Calculated properties

[PET-OMat-S (machine-learned potential)] InGa4AlN6 in Cm, -1% biaxial strain in the (010) plane: volume = 12.1 Å^3/atom
[r²SCAN] KClF4 in I4/mcm, tetragonal, using the KBrF4 cell parameters: calculated smallest direct gap = 4.029 eV
[rSCAN] CdO, sheet, -1.2% biaxial strain in its plane: electron affinity (EA) = 3.78 eV
[HSE06] ordered Cd0.5Hg0.5S in R3m, rhombohedral: calculated band-gap energy = 1.17 eV
[r²SCAN] Sn2CuAg5 in Pmm2, orthorhombic: length of lattice vector a = 4.719 Å, lattice constant b = 5.897 Å, cell length c = 5.198 Å, density ρ = 9.647 g/cm³, nearest-neighbor distance averaged over all atoms = 2.887 Å, shortest Cu–X distance (X in the first shell) = 2.872 Å
[PBEsol] GaVCGe in P3m1: near-Fermi-level density of states (DOS, window half-width ≈ 0.2 eV) = 0.605 states/eV per atom, spin polarization near the Fermi level = 7.91 %, largest single-site spin moment (m_max) = 1.138 Bohr magnetons
[PBE] β-Si3N4 in P63/m: length of lattice vector a = 7.662 Å, cell length c = 2.925 Å, density ρ = 3.133 g/cm³, nearest-neighbor distance averaged over all atoms = 1.745 Å, shortest Si–X distance (X in the first shell) = 1.742 Å, longest Si–neighbour distance in the first coordination sphere = 1.748 Å [experimental value: a = 7.586, c = 2.902 Å (β), density 3200 kg/m³ (β)]
[vdW-DF2] ordered Mg0.5Zn0.5Al2O4 in F-43m, cubic: calculated smallest direct gap = 4.624 eV
[PET-OMAD-S (machine-learned potential)] ordered Ge0.75Si0.25 in P-3m1, trigonal, -1% equibiaxial strain in (11-20): volume = 21.7 Å^3/atom
[PET-MAD-S 1.6 (machine-learned potential)] Mg2CdZnS4 in I-42m, +1.2% biaxial strain in the (001) plane: volume = 22.6 Å^3/atom
[PBEsol] AlSb in R-3m, at 2 GPa: near-Fermi-level density of states (DOS, window half-width ≈ 0.2 eV) = 0.515 states/eV per atom, avg. Fermi velocity v_F = 13.78 10⁵ m/s
[PBE] ZnSiO3 in R3c: enthalpy of formation = -1.97 eV per atom [experimental value: ZnSiO3 (phase not stated): formation enthalpy -1262 kJ/mol]
[PBEsol] Ca5As3H in P63/mcm: length of lattice vector a = 8.391 Å, cell length c = 6.537 Å, density ρ = 3.550 g/cm³, nearest-neighbor distance averaged over all atoms = 2.812 Å, shortest Ca–X distance (X in the first shell) = 2.639 Å, longest Ca–neighbour distance in the first coordination sphere = 3.612 Å
[PBEsol] Pd8PtFe2Mn in Pmm2, orthorhombic: enthalpy of formation = -0.14 eV per atom
[PET-OMAD-S (machine-learned potential)] ordered Ge1.5Sn1.5N4 in P-6, hexagonal: single-crystal elastic constant C44 = 47.84 GPa, Poisson's ratio from the Hill-averaged bulk and shear moduli = 0.241, Vickers hardness H_V from an empirical formula = 7.674 GPa, isotropic aggregate V_P = 5.077 km s⁻¹, transverse sound velocity v_t of the polycrystalline aggregate = 2.967 km s⁻¹, θ_D^el = 405.5 K
[r²SCAN] AlInO3 in R32, rhombohedral (remark: doubtful: it includes the strain energy of another functional's geometry): enthalpy of formation = -2.52 eV per atom
[r²SCAN] 14H-SiC, uniaxial strain ∥ [1-100]: +0.8%: effective mass of electrons = 0.45 mₑ [experimental value: unstrained SiC (phase not stated): electron mass 0.6 m_e]
[PBE+D3(BJ)] Ti2P2As3I3 in Cm, +3% uniaxial strain along [010], other dimensions held: nearest-neighbor distance averaged over all atoms = 2.453 Å, shortest As–X distance (X in the first shell) = 2.246 Å, longest As–neighbour distance in the first coordination sphere = 2.935 Å
[LDA] MgGeN2 in R3m, rhombohedral: calculated smallest direct gap = 0.408 eV [experimental value: MgGeN2 (Pna21): band gap 4.28 eV (film, optical transmittance)]
[Stillinger-Weber (force field)] ZnHgCdS3 in P3m1, trigonal, (0001) biaxial strain, ε_∥ = +2%, ε_⊥ = 0: elastic strain energy = 10.11 meV atom⁻¹, mean biaxial stress (tension positive) = 3.382 GPa
[PET-OMat-S (machine-learned potential)] TaZr in Cmmm, orthorhombic (remark: without LO-TO splitting): highest-frequency Γ mode without LO–TO splitting = 121 cm-1
[PBE] WTaC2 in R-3m, rhombohedral, uniaxial strain ∥ [0001]: +2.4%: volume = 11.0 Å^3/atom
[PBE] InPd2Sb in Pmma, orthorhombic: longest Sb–neighbour distance in the first coordination sphere = 2.785 Å
[PBE] Ge5SnO6, free-standing 2D crystal (remark: doubtful): ionization potential (IP) = 5.42 eV
[r²SCAN] Sn5Te4 in I4/mmm, tetragonal: density ρ = 5.813 g/cm³, nearest-neighbor distance averaged over all atoms = 3.137 Å, length of lattice vector a = 12.58 Å, cell length c = 3.988 Å, mean first-shell distance at the Sn site = 3.340 Å
[LDA] ordered InSe0.5S0.5 in R3m, rhombohedral: volume = 26.3 Å^3/atom
[r²SCAN] purple plague (AuAl2) in Fm-3m, cubic (remark: without LO-TO splitting): highest-frequency Γ mode without LO–TO splitting = 263 cm-1
[optB88-vdW] ordered RbBr0.5Cl0.5 in P4/mmm, tetragonal: enthalpy of formation = -2.12 eV per atom
[r²SCAN] Ti2TaW3 in P3m1, -0.8% biaxial strain in the (0001) plane: near-Fermi-level density of states (DOS, window half-width ≈ 0.2 eV) = 0.949 states/eV per atom, elastic strain energy = 2.464 meV atom⁻¹, mean biaxial stress (tension positive) = -2.806 GPa
[r²SCAN] PdIrTi2Si4 in Pm, monoclinic, uniaxial strain ∥ [010]: -1.5%: calculated band-gap energy = 0.00 eV
[r²SCAN] ordered KTa0.5Nb0.5O3 in R3m, rhombohedral: calculated band-gap energy = 2.33 eV [experimental value: KTa0.5Nb0.5O3 (alloy): band gap 3.6 eV]
[HSE06@PBE] AlGa2As3 in Imm2, orthorhombic, -2% equibiaxial strain in (001): calculated band-gap energy = 1.83 eV